First-principles data

compound & symmetry & case & theory & remark & result & expt. \\
\hline
Nd6Zn5 & I4/mmm & - & DFT-PBEsol & - & formation energy -0.26 eV/atom & - \\
MgB6 & Pm-3m & - & DFT-r2SCAN & - & formation energy -0.04 eV/atom & - \\
Mg2CdZn2Se5 & Imm2, #44 & - & r2SCAN+rVV10 & - & formation energy -1.04 eV/atom & - \\
AgPbF6 & P-1, #2 & - & DFT-HSE06 & without scattering by spins & lattice thermal conductivity along a at 300 K by the Boltzmann equation in HSE06 1.14 W/(m K); lattice thermal conductivity along b at 300 K by the Boltzmann equation in HSE06 1.61 W/(m K); lattice thermal conductivity along c at 300 K by the Boltzmann equation in HSE06 1.96 W/(m K); mean lattice thermal conductivity with one isotope of each element at 300 K by the Boltzmann equation in HSE06 1.46 W/(m K); lattice thermal conductivity in its best direction at 300 K by the Boltzmann equation in HSE06 1.96 W/(m K) & - \\
Fe3Si2O8 & P21/c & - & DFT-r2SCAN & - & volume 10.9 Å³/atom & - \\
BaSr2Ag4 & Immm & (112) surface & DFT-r2SCAN & - & surface energy 0.53 J/m2 & - \\
ScTe2 & Immm, #71 & - & r2SCAN+rVV10 & without scattering by electrons; metallic, and in good metals electrons carry most of the heat; the lattice part leaves out scattering by electrons, so may be too high & electronic thermal conductivity by Wiedemann Franz at 300 K (r2SCAN) 18.00 W/(m K); lattice thermal conductivity along a at 300 K by the Boltzmann equation in r2SCAN 3.19 W/(m K); lattice thermal conductivity along b at 300 K by the Boltzmann equation in r2SCAN 2.51 W/(m K); lattice thermal conductivity along c at 300 K by the Boltzmann equation in r2SCAN 2.54 W/(m K); mean lattice thermal conductivity with one isotope of each element at 300 K by the Boltzmann equation in r2SCAN 2.78 W/(m K); lattice thermal conductivity in its best direction at 300 K by the Boltzmann equation in r2SCAN 3.19 W/(m K) & - \\
ScCoB4 & Pbam, #55 & - & DFT-r2SCAN & - & volume 8.6 Å³/atom & - \\
BaInGeF & P4/nmm & (101) surface & DFT-r2SCAN & - & surface energy 0.55 J/m2 & - \\
K4NaNb5O15 & Pm, #6 & (105) surface plane & DFT-r2SCAN & - & surface energy 0.80 J/m2 & - \\
Ag2CdSiS4 & Pmn21, #31 & - & HSE06 with spin-orbit coupling & - & excess of the least direct gap over the band gap by HSE06 with spin-orbit coupling 0.00 eV; narrowing of HSE06's band gap by spin-orbit coupling 0.01 eV & - \\
BiCu3Co4O12 & Im-3, #204 & - & Boltzmann equation in r2SCAN+U+rVV10 & - & share of the lattice thermal conductivity that is tunnelling between modes at 300 K by the Boltzmann equation in r2SCAN+U 6.00 %; mean width of the phonons, as a share of their frequency, at 300 K by the Boltzmann equation in r2SCAN+U 1.80 % & - \\
lithium potassium sulfate & Pna21, #33 & compare: mixture & DFT-PBEsol & - & band gap in PBEsol 5.51 eV & - \\
Ba2S3 & I41md, #109 & - & r2SCAN+rVV10 & - & calculated band gap 1.80 eV & - \\
L12 Ni3Ge & Pm-3m & - & DFT-r2SCAN & - & shear modulus 99 GPa; Young's modulus 257 GPa & - \\
Mg2HgZn2Se5 & I-4m2 & - & DFT-r2SCAN & - & lattice thermal conductivity along a at 300 K by the Boltzmann equation in r2SCAN 2.91 W/(m K); lattice thermal conductivity along b at 300 K by the Boltzmann equation in r2SCAN 2.91 W/(m K); lattice thermal conductivity along c at 300 K by the Boltzmann equation in r2SCAN 0.79 W/(m K); free path beyond which half of the heat is carried at 300 K by the Boltzmann equation in r2SCAN 13.0 nm; mean lattice thermal conductivity with one isotope of each element at 300 K by the Boltzmann equation in r2SCAN 2.29 W/(m K); share of the heat-carrying phonons' scattering that is by four-phonon collisions at 300 K by the Boltzmann equation in r2SCAN 29.0 % & - \\
ZnGa2O4 & Fd-3m & temperature: 300 & Boltzmann equation in PET-OMat, on a structure that the potential relaxed and DFT didn't & - & mean lattice thermal conductivity at 300 K by the Boltzmann equation in a learned potential 18.59 W/(m K); lattice thermal conductivity in its best direction at 300 K by the Boltzmann equation in a learned potential 18.59 W/(m K); lattice thermal conductivity in its worst direction at 300 K by the Boltzmann equation in a learned potential 18.59 W/(m K); ratio of the best direction's lattice thermal conductivity to the worst's at 300 K by the Boltzmann equation in a learned potential 1.00; mean lattice thermal conductivity with one isotope of each element at 300 K by the Boltzmann equation in a learned potential 18.85 W/(m K); mean width of the phonons, as a share of their frequency, at 300 K by the Boltzmann equation in a learned potential 1.70 % & thermal conductivity = 22.1 W/(m K) (single crystal, 295 K, laser flash diffusivity) \\
chalcopyrite magnesium germanium phosphide & - & - & DFT-HSE06 & - & lattice thermal conductivity in its best direction at 300 K by the Boltzmann equation in HSE06 26.33 W/(m K) & - \\
PtZn3 & I4/mmm, #139 & (213) surface plane & DFT-r2SCAN & - & surface energy 1.29 J/m2 & - \\
zircon gadolinium vanadate & - & - & r2SCAN+U & - & bulk modulus 134 GPa & bulk modulus = 114.6 GPa (powder, ultrasonic measurements) \\
La2SnAs & Cmcm & - & Eliashberg theory (on r2SCAN's linear response, with PBEsol's spin-orbit correction) & - & product of λ and the phonons' mean square energy in r2SCAN, with any correction for spin-orbit coupling 63 meV²; logarithmic mean energy of the phonons that couple in r2SCAN, with any correction for spin-orbit coupling 9.6 meV & - \\
Sr2Pd3In & R-3m, #166 & - & DFT-r2SCAN & - & net magnetic moment 0.00 μB/atom & - \\
Co2TiGa & Fm-3m & - & DFT-r2SCAN & - & largest atomic moment 1.17 μB; magnetisation 0.00 T; size of the spin polarisation at Fermi level 0.00 %; lead of parallel spins over the best other order -41 meV per magnetic atom & saturation moment per atom = 0.2 μB (L2_1) \\
SrMg2N2 & P-3m1, #164 & - & first-order quasi-harmonic phonons in HSE06 (with r2SCAN's k-mesh correction) & - & volume at 300 K with vibrations by HSE06 14.46 Å³ per atom; share of the positive part of the expansion at 300 K that modes with a negative Grüneisen parameter cancel, by HSE06 0.00 % & - \\